Computed values

## wurtzstannite copper cadmium germanium sulfide
r2SCAN meta-GGA results
enthalpy of formation: -0.52 eV atom⁻¹

## tetragonal Ru2Ge3
revTPSS results
enthalpy of formation: -0.42 eV atom⁻¹

## Ag2MoI4O14 [C2/c, monoclinic]
B3LYP results
calculated bandgap energy: 3.79 eV

## osmium diantimonide (OsSb2) [Pnnm, orthorhombic]
LAK results
atomic volume: 22.7 A^3/atom
expt.: volume = 21.24 Å³/atom (298 K, diffraction)

## c-indium sesquioxide
HSEsol results
calculated bandgap energy: 2.67 eV
expt.: band gap = 2.89 eV

## rock salt samarium(II) sulfide [Fm-3m, cubic], 4f electrons in the valence
r²SCAN0 results
C33: 128 GPa
C44: 27.1 GPa
C66: 27.1 GPa
expt.: C44 = 26.9 GPa (cubic)

## spessartine (Mn3Al2Si3O12)
SCAN results
K0: 178 GPa
expt.: bulk modulus = 171.8 GPa (spessartine, isothermal, powder XRD compression)

## potassium triborate (KB3O5) [P21/c, monoclinic]
r2SCAN meta-GGA results
atomic volume: 12.1 A^3/atom

## ZrAu2 [I4/mmm, tetragonal]
r²SCANh results
atomic volume: 18.7 A^3/atom

## Fe4O5 [Cmcm, orthorhombic]
vdW-DF2 results
atomic volume: 10.5 A^3/atom
expt.: volume = 9.94 Å³/atom (diffraction)

## KI [Fm-3m]
revPBE results
enthalpy of formation: -1.50 eV atom⁻¹
expt.: formation enthalpy = -327.7 kJ/mol (298 K, thermochemical tables)

## Re2Al [I4/mmm]
r²SCAN+rVV10, corrected for spin-orbit coupling results
enthalpy of formation: -0.25 eV atom⁻¹